DFT results

optB88-vdW run on L12 trinickel aluminide, +2.4% [001] uniaxial strain finished: density of states within about 0.2 eV of the Fermi energy = 0.909 states/eV per atom, ⟨vF⟩ = 2.393 10⁵ m/s, spin polarization P close to the Fermi level = -38.19 %, maximum local spin moment = 0.229 Bohr magnetons [experiment: unstrained Ni3Al (cubic Cu3Au type (L1_2), Pm-3m): ordered moment = 0.075 μB (for Ni, magnetisation)]
DFT (PBE) run on Au (Fm-3m) finished: density of states within about 0.2 eV of the Fermi energy = 0.292 states/eV per atom, ⟨vF⟩ = 13.30 10⁵ m/s, shear modulus (VRH average) = 19.64 GPa, E_VRH = 56.28 GPa, stiffness matrix element C11 = 154.2 GPa, stiffness matrix element C12 = 131.3 GPa [experiment: shear modulus = 28 GPa (hard), Young's modulus = 78 GPa (293 K), C11 = 186 GPa (fcc, single crystal, 298 K), C12 = 157 GPa (single crystal, 298 K, adiabatic)]
PBE+D3(BJ) run on MoReS₄ (molybdenum rhenium sulfide) (P6̄m2), at a pressure of 2 GPa finished: volumetric strain = -3.198 %
PBE+U run on Cs2K4Co2O5 (P42/mnm) finished: total magnetic moment per atom = 0.00 μB/atom
PBE+D3(BJ) run on ReSeTe (P3̄m1) (remark: doubtful) finished: lattice parameter c = 13.40 Å
DFT (PBEsol) run on ferroelectric sodium nitrite, +0.8% [001] uniaxial strain finished: strain energy = 0.036 meV atom⁻¹, tension-positive uniaxial stress = 0.463 GPa
DFT (PBE) run on chalcopyrite silver aluminium telluride finished: volume = 31.4 Å³/atom [experiment: volume = 29.31 Å³/atom (diffraction)]
MACE-MPA-0 (machine-learned potential) run on ZrGeO4 (Cmmm) (remark: without LO-TO splitting) finished: highest optical phonon frequency at Γ = 742 1/cm [experiment: ZrGeO4 (I41/a): highest zone-centre phonon = 802 cm⁻¹ (powder, Raman spectroscopy)]
GW (G0W0 from PBE) run on wurtzite aluminum arsenide finished: computed energy gap = 2.37 eV [experiment: AlAs (F-43m): band gap = 2.16 eV (298 K)]
PET-OMat-S (machine-learned potential) run on MnFePd₃Ni₃ intermetallic (Pmm2) finished: volume = 13.1 Å³/atom
DFT (PBEsol) run on Li₂HgI₄ (lithium mercury iodide) (I4̄) finished: E_f = -1.00 eV per atom
MS2 run on WSSe, sheet finished: IP = 5.53 eV